Simulation summary

orthorhombic Sc₂TiSe₄ (#65) / HISS / net magnetic moment 0.22 μB/atom
hexagonal CrNiP (#189) / PBEsol+SOC / net magnetic moment 0.85 μB/atom; vs measured: CrNiP (Pnma): net moment 0.272 μB/atom (with 9.7% by weight of a second CrNiP phase, at 4.2 K, from an Arrott plot of magnetisation, on a polycrystal)